{"compound": "Au", "space_group": "I4/mmm", "method": "DFT-PBEsol", "V/N [Å3/atom]": 17.1, "experiment": "Au (Fm-3m): volume = 16.96 Å³/atom (diffraction)"}
{"compound": "AlGaNP", "space_group": "Pc", "system": "2 + 2 superlattice", "method": "DFT-PBE", "V/N [Å3/atom]": 15.7}
{"compound": "hafnium zirconium carbide HfZrC2", "space_group": "P-6m2", "method": "PET-MAD-S 1.6 (machine-learned potential)", "V/N [Å3/atom]": 12.8}
{"compound": "InGaS2", "space_group": "Pmn21", "method": "DFT-PBEsol", "V/N [Å3/atom]": 21.1}
{"compound": "hafnium titanium oxide HfTiO4", "space_group": "Pmma", "system": "(2+2) SL", "method": "DFT-PBE", "V/N [Å3/atom]": 12.9}
{"compound": "Li2SrTaNbO7", "space_group": "P4/mmm", "system": "2 + 2 superlattice", "method": "SevenNet-0 (machine-learned potential)", "V/N [Å3/atom]": 12.3}
{"compound": "TiSi2C3", "space_group": "P63mc", "method": "PET-OMAD-S+D3(BJ) (machine-learned potential)", "V/N [Å3/atom]": 11.0}
{"compound": "SnGeSi6", "space_group": "P3m1", "system": "(2+2) SL", "method": "DFT-PBEsol", "V/N [Å3/atom]": 21.9}
{"compound": "Ru2Ni2GeSi3", "space_group": "Pm", "method": "MACE-MPA-0 (machine-learned potential)", "V/N [Å3/atom]": 13.4}
{"compound": "cobalt ruthenium oxide CoRuO3", "space_group": "R3c", "method": "PET-OMat-S (machine-learned potential)", "remark": "not the ground state", "V/N [Å3/atom]": 10.5}
{"compound": "MnP-type PdSi", "space_group": "Pnma", "method": "PET-OMAD-S (machine-learned potential)", "V/N [Å3/atom]": 14.5, "experiment": "volume = 14.51 Å³/atom (diffraction)"}
{"compound": "AlInGa2SbAs3", "space_group": "R3m", "system": "(1+1) SL", "method": "DFT-r2SCAN", "V/N [Å3/atom]": 25.7}
{"compound": "cubic perovskite SrZrO3", "method": "SevenNet-0 (machine-learned potential)", "V/N [Å3/atom]": 14.8, "experiment": "SrZrO3 (Pnma): volume = 13.79 Å³/atom (diffraction)"}
{"compound": "RbYF4", "space_group": "R-3m", "method": "SevenNet-l3i5+D3(BJ) (machine-learned potential)", "V/N [Å3/atom]": 17.3}
{"compound": "gallium aluminum indium oxide Ga2AlInO6", "space_group": "Pm", "system": "(2+2) SL", "method": "DFT-PBEsol", "V/N [Å3/atom]": 11.1}
{"compound": "zinc mercury hafnium oxide ZnHgHf2O6", "space_group": "R32", "system": "(1+1) SL", "method": "DFT-PBEsol", "V/N [Å3/atom]": 12.3}
{"compound": "InGaO3 II", "method": "DFT-PBE", "V/N [Å3/atom]": 12.2, "experiment": "volume = 11.42 Å³/atom (diffraction)"}
{"compound": "HfZrSiGeO8", "space_group": "I-4", "system": "1 + 1 superlattice", "method": "DFT-PBEsol", "V/N [Å3/atom]": 10.0}
{"compound": "ScN", "space_group": "Fm-3m", "method": "DFT (LDA)", "V/N [Å3/atom]": 10.9, "experiment": "volume = 10.94 Å³/atom (diffraction)"}
{"compound": "WMoS2Te2", "space_group": "P3m1", "method": "PBE+D3(BJ)", "V/N [Å3/atom]": 20.3}
{"compound": "Fe4CoCuNi2 intermetallic", "space_group": "P4/mmm", "system": "(2+2) SL", "method": "MACE-MPA-0 (machine-learned potential)", "V/N [Å3/atom]": 11.6}
{"compound": "NiAuMgZn intermetallic", "space_group": "P4/mmm", "system": "(1+1) SL", "method": "MACE-MPA-0 (machine-learned potential)", "V/N [Å3/atom]": 15.2}
{"compound": "hafnium zirconium sulfide HfZrS4", "space_group": "P-3m1", "system": "(4+4) SL", "method": "PBE+D3(BJ)", "V/N [Å3/atom]": 21.7}
{"compound": "InGaAlAs3", "space_group": "Pm", "system": "1 + 1 superlattice", "method": "PET-OMat-S (machine-learned potential)", "V/N [Å3/atom]": 25.6}